Task: estimate the r2SCAN meta-GGA result for Y3C4S (P4/mmm).
Answer: net magnetization 0.0 μ_B/atom

Q: What does a study of an altermagnet's splitting in HSE06 (with r2SCAN's k-mesh correction) give for Mn2SnSe2S2 (Cmmm)?
A: The HSE06 mean altermagnetic band splitting is 0.113 eV.

Task: estimate the DFT (PBE) result for KMn2F7 (P-1).
Answer: volume 16 Å³ per atom

Task: estimate the r2SCAN+rVV10 result for the cesium sodium manganese chloride Cs2NaMnCl6 (I4/mmm).
Answer: crystallographic density D_x 3.42 g/cm^3 and cohesive energy E_c 3.41 eV/atom

Task: estimate the r2SCAN meta-GGA result for barium tetrafluoroborate (Fm-3m).
Answer: volume 19 Å³ per atom
In experiments on Ba(BF4)2 (C2/m), the volume is 12.61 Å³/atom (200 K, diffraction).

Q: What does r2SCAN+U give for the barium manganese chromium oxide Ba2MnCrO6 (Fm-3m)?
A: The volume is 12 Å³ per atom.

Q: What does r2SCAN meta-GGA give for LiMg4HgTl4 (P63/mmc)?
A: The formation energy per atom is -0.1 eV/atom.

Q: What does r2SCANh give for KNaLaTaO5 (P4/nmm)?
A: The net magnetization is 0.0 μ_B/atom.